Simulation summary

compound & symmetry & case & functional & remark & result & lab value \\
\hline
alpha-cristobalite GeO2 & P41212 & P substituting for O, 1 in 16 & vdW-DF-cx & doubtful & theoretical width of the largest electronic gap close to EF 1.207 eV & undoped GeO2 (rutile, P42/mnm): band gap = 4.6 eV (single crystal, spectroscopic ellipsometry) \\
TiWSi4 & C2/m & (001) surface, 14.1 Å film & WC & - & theoretical bandgap 0.00 eV & - \\
Al2Cu4NiTi & Pmmm & - & r2SCAN+rVV10 & - & electronic DOS in a window of about ±0.4 eV centered on the Fermi energy 0.534 states/eV per atom & - \\
Ni3Mn & P63/mmc & Fe_Mn, 1/6 substitution & AM05 & - & electronic DOS in a window of about ±0.4 eV centered on the Fermi energy 1.266 states/eV per atom; spin polarization near the Fermi level -1.90 %; net spin magnetisation per cell 29.06 μB; largest local spin magnetic moment μ_spin 3.148 μB & - \\
tetragonal lithium yttrium fluoride & - & - & r2SCAN+SOC & - & ΔHf -4.06 eV atom⁻¹ & - \\
AlV2Ti2N3 & P63/mmc & S_N (next to 6 Ti), 5.56% S substitution & HSEsol & - & electronic DOS in a window of about ±0.4 eV centered on the Fermi energy 0.368 states/eV per atom & - \\
Sc2Te3 (scandium sesquitelluride) & C2/m & (010) surface, film thickness 6.1 Å & r2SCAN+SOC & doubtful: it includes the strain energy of another functional's geometry & surface formation energy 0.42 J m⁻² & - \\
LaMg8Ca3 & R3m & Cu_Mg (site 1 of 4), 1/32 substitution & rVV10 & - & electronic DOS in a window of about ±0.4 eV centered on the Fermi energy 0.748 states/eV per atom & - \\
Al2GaPSb2 & Cm & (010) surface, film thickness 4.2 Å & DFT (LDA) & doubtful: it includes the strain energy of another functional's geometry & surface formation energy 0.66 J m⁻² & - \\
NiB4 & R-3m & (11-20) surface, film thickness 8.7 Å & hybrid DFT (HSE06) & - & theoretical bandgap 0.00 eV & - \\
Rb2TeBr4I2 & I4/m & - & DFT (LDA) & - & bulk modulus B0 26 GPa & - \\
Sn5Sc3 & P-62m & - & DFT (r2SCAN) & - & volume per atom 24.3 Å³ per atom & - \\